rVV10 run on NSe (C2/c) (remark: without LO-TO splitting) finished: highest phonon wavenumber at q = 0 (without LO–TO splitting) = 747 1/cm
GGA-PBEsol run on fluorite-type CoSi2, -1% biaxial strain in the (001) plane finished: room-temperature resistivity = 9.0 μΩ·cm; vs observed: unstrained CoSi2 (Fm-3m): resistivity 15 μΩ cm (single crystal, 298 K, high residual resistivity from defects)
r²SCAN run on TiPtSi (F-43m) finished: bulk modulus K = 180 GPa
BEEF-vdW run on Hf2 Mo1 N6 Ti3 (P-3m1) finished: formation energy = -1.37 eV/atom
MACE-MPA-0 (machine-learned potential) run on As1 O8 P1 Tl6 (P3) finished: formation energy = -1.45 eV/atom
GGA-PBEsol run on TiNi3 (Fmmm) (remark: doubtful: it relaxed to a cell whose proportions differ from the given one's by over 8%) finished: volume per atom = 11.3 Å³/atom; vs observed: TiNi3 (P63/mmc): volume 11.67 Å³/atom (diffraction)
optB88-vdW run on MgSnAsSb (R3m) finished: volume per atom = 31.5 Å³/atom
PET-MAD-S 1.6 (machine-learned potential) run on Mo1 P4 Ta2 Zr1 (P3m1) finished: formation energy = -1.02 eV/atom
AM05 run on Al3 Cu2 Sr1 (P6/mmm) finished: calculated E_gap = 0.00 eV
HISS run on Ag3PS4 (Pmn21) finished: lowest optical-branch frequency at the BZ center (negative for an imaginary mode) = 32.90 1/cm
r²SCAN run on orthorhombic LaGaO3 (Pnma), +1.5% biaxial strain in the (001) plane finished: a-axis length = 5.584 angstrom, unit-cell edge length b = 7.899 angstrom, length of lattice vector c = 5.457 angstrom, crystal density = 7.082 g cm⁻³, average nearest-neighbor distance = 2.072 angstrom, minimum first-shell distance around Ga = 1.979 angstrom; vs observed: LaGaO3 (perovskite, Pnma): a = 3.875 Å (on the paper's own axes); unstrained LaGaO3 (perovskite, Pnma): density 7.208 g/cm³ (from unit-cell volume)
GGA-PBEsol run on K2 Pt1 (Fm-3m) (remark: doubtful: two programs disagree under PBEsol) finished: volume per atom = 34.3 Å³/atom
GGA-PBEsol run on Ge4 Pb3 Si1 (R3m) finished: formation energy = 0.23 eV/atom
DFT-LDA run on Ni4LiCu (P2/m) (remark: doubtful: it includes the strain energy of another functional's geometry) finished: mixing enthalpy with respect to P-3m1 Ni2Cu and P-3m1 Ni2Li = -25.13 meV atom⁻¹
r²SCAN+SOC run on Rh3 Sc1 Y2 (P4/mmm) finished: volume per atom = 18.8 Å³/atom
PET-OMAD-S (machine-learned potential) run on Al2 Bi1 P1 Te4 (P2/m) finished: lowest optical-branch frequency at the BZ center (negative for an imaginary mode) = -111.2 1/cm